First-principles data

Within DFT (LDA), PbGePAs (R3m) (at 8 GPa) is found to have a volume of 23.4 Å³ per atom.
Measurements on BiScO3 (C2) find a volume of 13.73 Å³/atom (diffraction). the bismuth scandium oxide BiScO3 (R3c, rhombohedral) was studied in DFT-PBE, where its volume equals 14.1 Å³ per atom.
Al5NP2As2 (R3m) was studied in PET-MAD-S 1.6 (machine-learned potential), where its volume equals 19.3 Å³ per atom.
Al4C2Sn (R3m) (at 2 GPa) was studied in PBE+D3(BJ), where its volume equals 14.8 Å³ per atom.